First-principles data

trigonal HfWN2 (hafnium tungsten nitride) (P-3m1) by DFT-PBEsol => formation energy from the elements -0.99 eV/atom
rhombohedral ordered Hg0.5Zn0.5Se (R3m) by DFT-PBE => formation energy from the elements -0.42 eV/atom
tetragonal K2MnCoF6 (potassium manganese cobalt fluoride) (P4/mmm), +1.6% [100] uniaxial strain by PET-OMat-S (machine-learned potential) (remark: not the ground state) => volume 14.9 Å^3/atom
cubic Lu-La-Cr-Ga compound LuLaCrGa6 (F-43m) by DFT-PBE => volume 19.5 Å^3/atom
orthorhombic Co3Ni2Si10 (cobalt nickel silicide) (Immm) by DFT-PBEsol => mean density of states in a window of roughly ±0.4 eV centred on EF 0.211 states/eV per atom
orthorhombic ordered Si0.5Ge0.5 (Pmma), (100) biaxial strain, ε∥ = +2.4%, ε⊥ = 0 by DFT (r2SCAN) => calculated E_gap 0.42 eV; vs observed: Si0.5Ge0.5 (alloy, amorphous): optical gap 1.45 eV (film, hydrogenated a-Si,Ge:H, about 50 at.% Ge, glow discharge, Tauc plot)
tetragonal CsLuSn2O6 (cesium lutetium tin oxide) (I-42m) by DFT-PBEsol => calculated density 7.957 g/cc, average nearest-neighbor distance 2.185 Å, a-axis length 5.672 Å, cell length c 8.321 Å, average Lu-site bond length (4 nearest neighbors) 2.244 Å
triclinic Al5InAs3P3 (P1), +3.6% [100] uniaxial strain by DFT-PBEsol => volume 22.8 Å^3/atom
monoclinic Ir3Ni5Ge2Si6 (Pm) by PET-OMat-S (machine-learned potential) (remark: without LO-TO splitting) => highest phonon wavenumber at q = 0 (without LO–TO splitting) 436 1/cm
monoclinic ordered Hf0.125Zr0.875N (C2/m), -2.25% equibiaxial strain in (001) by DFT-PBEsol => volume 11.4 Å^3/atom
rhombohedral ordered Sn0.75Si0.25O2 (R-3) by vdW-DF-cx => electron effective mass 0.13 m₀
trigonal Mo-Ru compound MoRu3 (P3m1) by DFT (r2SCAN) => a-axis length 2.727 Å, cell length c 35.00 Å, calculated density 11.76 g/cc, average nearest-neighbor distance 2.667 Å, shortest center-to-vertex distance in the Mo coordination polyhedron 2.697 Å, longest center-to-vertex distance in the Mo coordination polyhedron 2.943 Å
orthorhombic TaMo3S8 (tantalum molybdenum sulfide) (Imm2) by rev-vdW-DF2 => volume 18.1 Å^3/atom
CoMn (C2/m) by DFT-PBE => average Mn-site bond length (8 nearest neighbors) 2.457 Å
LaTiNO2 (Pmma) by MS2 (remark: doubtful: it includes the strain energy of another functional's geometry) => formation energy from the elements -2.87 eV/atom
cubic Rh-Co compound RhCo (Pm-3m) by MS2 => net magnetization 1.61 μB/atom
InSbSeTe2, atomically thin sheet by MACE-MPA-0 (machine-learned potential) (remark: without LO-TO splitting) => highest phonon wavenumber at q = 0 (without LO–TO splitting) 193 1/cm
trigonal MgCd4ZnS6 (magnesium cadmium zinc sulfide) (P3m1), -1.2% equibiaxial strain in (10-10) by GLLB-SC => electron effective mass 0.21 m₀
wurtzite InP (P63mc) by DFT-PBE => Debye characteristic temperature from elastic data 288.9 K; vs observed: InP (zincblende, F-43m): Debye temperature 321 K (300 K)
TaNbRu2 (P4/mmm) by DFT (r2SCAN) => mean density of states in a window of roughly ±0.2 eV centred on EF 0.823 states/eV per atom
trigonal Al3P2As (P3m1), shear strain of +4.5% between the [1-100] and [11-20] directions by PBE0 => calculated smallest direct gap 3.849 eV
tetragonal Pb3SnTi2O9 (lead tin titanium oxide) (P4mm) by LAK (remark: doubtful: it includes the strain energy of another functional's geometry) => formation energy from the elements -2.36 eV/atom
hexagonal ordered Ta0.5Nb0.5C (P-6), -2.4% equibiaxial strain in (0001) by PET-MAD-S 1.6 (machine-learned potential) => strain energy per atom 25.94 meV/atom, average in-plane stress (σxx + σyy)/2 (tensile > 0) -14.57 GPa
ZrS3 (zirconium sulfide), atomically thin sheet by DFT (LDA) => conduction band minimum below the vacuum level 5.16 eV
cubic Ag (Fm-3m), P = 3 GPa by DFT-PBEsol => a-axis length 4.019 Å, calculated density 11.03 g/cc, average nearest-neighbor distance 2.842 Å, shortest center-to-vertex distance in the Ag coordination polyhedron 2.842 Å, longest center-to-vertex distance in the Ag coordination polyhedron 2.842 Å, volumetric change -2.336 %; vs observed: Ag (Fm-3m) at ambient pressure: a = 4.08 Å, density 10.5 g/cm³ (bulk)
Th2FeS5 (C2/c), no spin by rSCAN => calculated E_gap 0.78 eV
LiBiCl4 (C2/m) by PBE+D3(BJ) => volume 25.5 Å^3/atom
TmAg2In (Fm-3m) by DFT-PBEsol => volume 20.5 Å^3/atom; vs observed: volume 20.24 Å³/atom (diffraction)
CuAu3 (Pm-3m) by DFT (LDA) (remark: doubtful) => mean density of states in a window of roughly ±0.2 eV centred on EF 0.232 states/eV per atom, avg. Fermi velocity vF 9.016 10⁵ m/s
tetragonal In4NP2Sb (P-4m2), shear strain of +2.25% between the [001] and [100] directions by DFT (r2SCAN) (remark: doubtful) => mean density of states in a window of roughly ±0.2 eV centred on EF 0.031 states/eV per atom
monoclinic WO3 (P21/c), +1% biaxial strain in the (001) plane by DFT (r2SCAN) => calculated smallest direct gap 1.388 eV; vs observed: unstrained WO3 (P21/c): smallest direct gap 3.5 eV (direct optical gap, photoelectrochemical)
rock-salt YS (Fm-3m) by WC => mean density of states in a window of roughly ±0.2 eV centred on EF 0.438 states/eV per atom, avg. Fermi velocity vF 9.004 10⁵ m/s